Computed values

## Na2LiGaP2 (space group Cmce)
hybrid DFT (HSE06) results
calculated energy band gap: 2.2 eV

## Zn2PAt (space group I-42d)
hybrid DFT (HSE06) results
calculated energy band gap: 2.2 eV

## YInSeS (space group P-6m2, #187)
hybrid DFT (HSE06) results
calculated energy band gap: 1.2 eV

## Ca2Cu3Ge2 (space group C2/m, #12)
DFT (r2SCAN) results
calculated energy band gap: 0.0 eV

## MgMnInCl5 (space group C2/c, #15)
hybrid DFT (HSE06) results
calculated energy band gap: 4.3 eV

## BaCu2Si2 (space group Cmcm, #63)
DFT (r2SCAN) results
calculated energy band gap: 0.0 eV

## BaTeO3 (space group P21/c)
hybrid DFT (HSE06) results
calculated energy band gap: 5.2 eV
measured: band gap = 4.2 eV (powder, diffuse reflectance)

## C12H12FeO6 (space group P2_1/c, #14)
hybrid DFT (HSE06) results
calculated energy band gap: 1.2 eV

## Sr5V3O12Br (space group P6_3/m, #176)
hybrid DFT (HSE06) results
calculated energy band gap: 5.3 eV

## Na5AgCl6 (space group C2/m, #12)
DFT (r2SCAN) results
calculated energy band gap: 3.9 eV

## K2LiMnH6 (space group P-3m1, #164)
hybrid DFT (HSE06) results
calculated energy band gap: 2.8 eV

## Ni4Zn3Si (space group P4/mmm, #123)
DFT (r2SCAN) results
calculated energy band gap: 0.0 eV

## Bi3ScS6 (space group P2_1/m, #11)
hybrid DFT (HSE06) results
calculated energy band gap: 1.5 eV

## C11H9N3O2 (space group P21)
hybrid DFT (HSE06) results
calculated energy band gap: 2.3 eV

## Hf4MnSb2 (space group I4/mcm, #140)
DFT (r2SCAN) results
calculated energy band gap: 0.0 eV

## BaBiO3 (space group Imma, #74)
hybrid DFT (HSE06) results
calculated energy band gap: 0.0 eV

## Tl3Sm2BiSe6 (space group C2/m, #12)
hybrid DFT (HSE06) results
remark: 4f levels left out
calculated energy band gap: 1.2 eV

## LaScIr2Ga2 (space group P-3m1)
DFT (r2SCAN) results
calculated energy band gap: 0.0 eV

## V6Ga7 (space group Cm)
DFT (r2SCAN) results
calculated energy band gap: 0.0 eV

## Y2Au6Si3 (space group P-62m, #189)
hybrid DFT (HSE06) results
calculated energy band gap: 0.0 eV

## Bi2SbAs (space group R3m, #160)
hybrid DFT (HSE06) results
calculated energy band gap: 0.0 eV

## MnRuIrSn (space group F-43m, #216)
hybrid DFT (HSE06) results
calculated energy band gap: 0.0 eV

## AgAlTe2 (space group Pmn2_1, #31)
hybrid DFT (HSE06) results
calculated energy band gap: 0.7 eV
measured: AgAlTe2 (chalcopyrite, I-42d): band gap = 2.27 eV (300 K)

## SnVO4 (space group I4_1md, #109)
hybrid DFT (HSE06) results
calculated energy band gap: 2.8 eV

## LaCe5N6 (space group C2/m, #12)
hybrid DFT (HSE06) results
calculated energy band gap: 0.0 eV

## CrIrSbO6 (space group P4_2nm, #102)
hybrid DFT (HSE06) results
calculated energy band gap: 1.6 eV

## Rb3KIn2Br6 (space group C2/m, #12)
hybrid DFT (HSE06) results
calculated energy band gap: 3.6 eV

## V3(PO4)2 (space group P2_1/c, #14)
hybrid DFT (HSE06) results
calculated energy band gap: 3.3 eV

## Hf6Sn2C (space group Fm-3m, #225)
DFT (r2SCAN) results
calculated energy band gap: 0.0 eV

## Gd3NbO7 (space group Pnma, #62)
hybrid DFT (HSE06) results
calculated energy band gap: 4.4 eV

## AgAsS2 (space group P2_1, #4)
hybrid DFT (HSE06) results
calculated energy band gap: 1.7 eV
measured: AgAsS2 (phase not stated): band gap = 2.08 eV (295 K, indirect, polarization perpendicular to crystal axis, indirect absorption edge)

## SrNi2In (space group R3m, #160)
DFT (r2SCAN) results
calculated energy band gap: 0.0 eV